Computed values

Calculations on neutral V_Au in yttrium gold gallium oxide Y4AuGaO (space group #11) (28 atoms/cell) with r2SCAN+SOC yield a D(E) averaged from about 0.4 eV below to about 0.4 eV above EF of 0.476 states/eV per atom. With vdW-DF2, we obtain for neutral V_Si (3-fold site) in strontium silicide Sr3Si5 (space group #157) (48 atoms/cell) a D(E) averaged from about 0.4 eV below to about 0.4 eV above EF of 0.354 states/eV per atom. With r2SCAN+D3(BJ), we obtain for neutral V_Pt (site 2 of 2) in Ti2Pt2SSe7 (space group #156) (36 atoms/cell) (remark: doubtful: the average over energy may be far from the value at the Fermi level itself, and can even change the other way) a D(E) averaged from about 0.4 eV below to about 0.4 eV above EF of 0.345 states/eV per atom. Calculations on Zn_In in indium gallium aluminum selenide In4Ga3AlSe8 (space group #111) (site fraction 1/8) with HSE06 yield a D(E) averaged from about 0.4 eV below to about 0.4 eV above EF of 0.063 states/eV per atom. With HSE12, we obtain for neutral V_Nb in titanium niobium nitride Ti4NbN4 (space group #87) (36 atoms/cell) a D(E) averaged from about 0.4 eV below to about 0.4 eV above EF of 0.264 states/eV per atom. With MS0, we obtain for In6Se3S2 (space group #12) a D(E) averaged from about 0.4 eV below to about 0.4 eV above EF of 0.198 states/eV per atom. Calculations on intermetallic Sr2Ca2MgIn3 (space group #160) with GGA-PBEsol yield a D(E) averaged from about 0.4 eV below to about 0.4 eV above EF of 0.563 states/eV per atom, an arithmetic mean of the Voigt and Reuss shear moduli of 20.01 GPa, an aggregate Young's modulus Y (VRH) of 49.71 GPa, a highest Γ-point phonon frequency of the simulation cell of 183.3 cm⁻¹, a ΔE_mix vs. R-3m Sr4MgIn3 and R-3m Ca4MgIn3 of 6.696 meV/atom and a Poisson's ratio νH in the Hill approximation of 0.242. Calculations on intermetallic La2Pt5Zn5 (space group #47) with HSE06 yield a D(E) averaged from about 0.4 eV below to about 0.4 eV above EF of 0.369 states/eV per atom. Calculations on Co2SnGe (space group P21/c) with r²SCAN yield a D(E) averaged from about 0.4 eV below to about 0.4 eV above EF of 0.762 states/eV per atom, an arithmetic mean of the Voigt and Reuss shear moduli of 64.59 GPa, an aggregate Young's modulus Y (VRH) of 168.6 GPa, a Poisson's ratio νH in the Hill approximation of 0.305, a longitudinal wave speed cL in a polycrystal of 5.109 km s⁻¹ and a polycrystalline shear wave velocity of 2.707 km s⁻¹. With HSEsol, we obtain for L12 PdCu3 a D(E) averaged from about 0.4 eV below to about 0.4 eV above EF of 0.246 states/eV per atom. Calculations on the zirconium ruthenium silicide Zr2RuSi2 (space group #71) with GGA-PBEsol yield a D(E) averaged from about 0.4 eV below to about 0.4 eV above EF of 0.594 states/eV per atom. With OFR2, we obtain for Co2FeSi (space group Fm-3m) a D(E) averaged from about 0.4 eV below to about 0.4 eV above EF of 0.867 states/eV per atom and a maximum site-projected spin moment of 2.906 μB. When Co2FeSi (Fm-3m) is measured, the ordered moment is 2.6 μB (L2_1 full Heusler, for Fe, 300 K, XMCD at L2). Calculations on theta-Al2Cu (space group #140) with WC yield a D(E) averaged from about 0.4 eV below to about 0.4 eV above EF of 0.344 states/eV per atom. With r²SCAN, we obtain for neutral H_i in niobium germanide Nb10Ge7 (space group #162) (34 atoms/cell) a D(E) averaged from about 0.4 eV below to about 0.4 eV above EF of 0.478 states/eV per atom. With r²SCAN, we obtain for Ir3CuAl3 (space group Cm) a D(E) averaged from about 0.4 eV below to about 0.4 eV above EF of 0.548 states/eV per atom. Calculations on BaSrFeO4 (space group Cmcm) with GGA-PBEsol yield a D(E) averaged from about 0.4 eV below to about 0.4 eV above EF of 0.392 states/eV per atom and a maximum site-projected spin moment of 2.619 μB. Calculations on rocksalt indium monophosphide with WC yield a D(E) averaged from about 0.4 eV below to about 0.4 eV above EF of 0.483 states/eV per atom. With r²SCAN, we obtain for Co substituting for Cr in Cr4Fe5 (space group I4/mmm) (1 in 12) (remark: doubtful) a D(E) averaged from about 0.4 eV below to about 0.4 eV above EF of 0.598 states/eV per atom, a spin polarization near the Fermi level of -3.04 %, a net magnetic moment of the simulation cell (spin only) of 37.52 μB and a maximum site-projected spin moment of 2.796 μB. Calculations on a neutral Ni-on-Rh antisite (site 1 of 3) in Rh5Ni2 (space group I4/mmm) (35-atom cell) with r²SCAN yield a D(E) averaged from about 0.4 eV below to about 0.4 eV above EF of 1.299 states/eV per atom, a spin polarization near the Fermi level of -15.49 %, a net magnetic moment of the simulation cell (spin only) of 18.05 μB and a maximum site-projected spin moment of 0.941 μB. With optPBE-vdW, we obtain for neutral V_Rh in intermetallic La2Rh3Zn (space group #166) (24 atoms/cell) a D(E) averaged from about 0.4 eV below to about 0.4 eV above EF of 0.535 states/eV per atom. With r²SCAN, we obtain for a neutral Pt-on-Ni antisite (site 5 of 5) in Fe3PtNi8 (space group P2/m) (24-atom cell) a D(E) averaged from about 0.4 eV below to about 0.4 eV above EF of 0.627 states/eV per atom, a spin polarization near the Fermi level of -56.45 %, a net magnetic moment of the simulation cell (spin only) of 30.72 μB and a maximum site-projected spin moment of 3.189 μB. With HISS, we obtain for Ga2Al (space group P4/mmm) a D(E) averaged from about 0.4 eV below to about 0.4 eV above EF of 0.329 states/eV per atom. Calculations on Cd_Al (site 1 of 5) in intermetallic MgLa2Al7 (space group #115) (site fraction 1/28) with HSE06 yield a D(E) averaged from about 0.4 eV below to about 0.4 eV above EF of 0.384 states/eV per atom. With GGA-PBEsol, we obtain for FeCo4Ir7 (space group P2/m) a D(E) averaged from about 0.4 eV below to about 0.4 eV above EF of 1.270 states/eV per atom, a spin polarization near the Fermi level of -0.86 %, an arithmetic mean of the Voigt and Reuss shear moduli of 180.2 GPa, an aggregate Young's modulus Y (VRH) of 450.2 GPa, a highest Γ-point phonon frequency of the simulation cell of 258.1 cm⁻¹ and a maximum site-projected spin moment of 2.314 μB. Calculations on Cd_Zn in intermetallic Cu4Zn3 (space group #148) (site fraction 1/12) with WC yield a D(E) averaged from about 0.4 eV below to about 0.4 eV above EF of 0.271 states/eV per atom. With TM, we obtain for 1T-niobium(IV) selenide (space group #164) a D(E) averaged from about 0.4 eV below to about 0.4 eV above EF of 0.540 states/eV per atom. With r2SCAN+SOC, we obtain for neutral V_S (site 3 of 5) in Ti2Mo2S5Te3 (space group #156) (36 atoms/cell) a D(E) averaged from about 0.4 eV below to about 0.4 eV above EF of 0.321 states/eV per atom. Calculations on the lanthanum platinum selenide La2PtSe (space group #194) with GGA-PBEsol yield a D(E) averaged from about 0.4 eV below to about 0.4 eV above EF of 0.625 states/eV per atom. Calculations on intermetallic MnFeNi2 (space group #123) with r2SCAN-L yield a D(E) averaged from about 0.4 eV below to about 0.4 eV above EF of 0.850 states/eV per atom and a maximum site-projected spin moment of 3.291 μB. With GGA-PBEsol, we obtain for F_O in anti-ThCr2Si2-type La2BiO2 (site fraction 1/10) a D(E) averaged from about 0.4 eV below to about 0.4 eV above EF of 0.180 states/eV per atom. With GGA-PBEsol, we obtain for GaFeN2 (space group P-4m2) a D(E) averaged from about 0.4 eV below to about 0.4 eV above EF of 0.637 states/eV per atom. With r²SCAN, we obtain for Sr_Ti (site 2 of 2) in D024 TiPd3 (site fraction 1/12) a D(E) averaged from about 0.4 eV below to about 0.4 eV above EF of 0.255 states/eV per atom.